First-principles data

We ran DFT-r2SCAN on Hf3B2N2 (P-6m2) and found that its enthalpy of formation is -1.50 eV/atom.
Experimentally, ZnCO3 (R-3c) has a highest zone-centre phonon of 1408 cm⁻¹ (powder, Raman). When smithsonite (ZnCO3) is calculated with DFT-HSE06 (remark: without LO-TO splitting), the ω_max(Γ) is 1459 cm^-1.